Simulation summary

Measurements on CoSb2O6 (P42/mnm) find a volume of 11.14 Å³/atom (diffraction).
Q: What does DFT (r2SCAN) give for CoSb2O6 (P42/mnm)?
A: The cell volume per atom is 11 A^3/atom.

In the lab, La2ZrS5 (Pnma) shows a volume of 21.71 Å³/atom (100 K, diffraction).
Task: estimate the rVV10 result for La2ZrS5 (Pnma).
Answer: cell volume per atom 23 A^3/atom

Task: estimate the G0W0@PBE result for alpha-BaZn2As2 (on the r2SCAN structure).
Answer: calculated direct band gap 0.83 eV

Task: estimate the DFT (r2SCAN) result for Na2MoO4 (Fd-3m) (on the r2SCAN+rVV10 structure).
Answer: electronic contribution to the dielectric constant 2.83

Task: estimate the optB86b-vdW result for Fe2B2O5 (P-1).
Answer: cell volume per atom 10 A^3/atom

Task: estimate the r2SCAN+rVV10 with independent particles and HSE06's gap, where absorption reaches 1 per μm result for CsTmZnTe3 (Cmcm) (on the r2SCAN+rVV10 structure) (remark: 4f levels left out).
Answer: calculated optical gap 2.41 eV

When FeV2O4 (Fd-3m) is measured, the volume is 10.79 Å³/atom (diffraction).
Q: What does DFT-PBE give for cubic FeV2O4?
A: The cell volume per atom is 11 A^3/atom.

Experimentally, CaS (Fm-3m) has a band gap of 4.41 eV.
Task: estimate the r2SCANh result for rocksalt CaS (Fm-3m).
Answer: calculated VBM–CBM gap 3.4 eV

Task: estimate the r2SCAN0 result for β-CdP2.
Answer: static k value 9

Experiment gives C (P63/mmc) a volume of 8.82 Å³/atom (diffraction).
Task: estimate the r2SCAN+D3 result for graphite (C) (P63/mmc).
Answer: cell volume per atom 9 A^3/atom

Q: What does r2SCAN+rVV10 give for Ti2SnC MAX phase?
A: The elastic stiffness constant C33 is 288 GPa, the elastic stiffness constant C44 is 106 GPa and the elastic stiffness constant C66 is 99.3 GPa.

In experiments on MnS (F-43m), a = 5.611 Å (zincblende).
Task: estimate the HSE06+D3 result for beta-MnS (F-43m).
Answer: lattice parameter along the a axis 5.527 angstrom